Within r2SCAN, YZrPt2 in P4/mmm is found to have a volume per atom of 20 Å³ per atom.
When CuGaO2 (Pna21) is measured, the volume is 11.90 Å³/atom (293 K, diffraction). CuGaO2 in Pna2_1 was studied in HSE06, where its volume per atom equals 12 Å³ per atom.
PbZnSSe in R3m (pressure: 2 GPa) was studied in rev-vdW-DF2, where its volume per atom equals 26 Å³ per atom.
Within r2SCAN, Ga4AlBAs6 in P3m1 (under biaxial strain of +2% in the (11-20) plane) is found to have a volume per atom of 22 Å³ per atom.